Simulation summary

LiO2 (space group Pa-3) by r2SCAN -> atomic volume 9.0 Å³/atom; vs experiment: LiO2 (Fm-3m): volume = 8.59 Å³/atom (diffraction)
tetragonal Nb2NiO6 (space group P42/mnm) by HSE06 -> atomic volume 11.2 Å³/atom; vs experiment: Nb2NiO6 (Pbcn): volume = 11.09 Å³/atom (diffraction)
Sr2Rh3Pt (space group R-3m), at 2.5 GPa by LDA -> atomic volume 17.9 Å³/atom
RbKMoCl4Br2 (space group C2), -2.4% uniaxial strain along [001] by MACE-MPA-0 (machine-learned potential) -> atomic volume 31.5 Å³/atom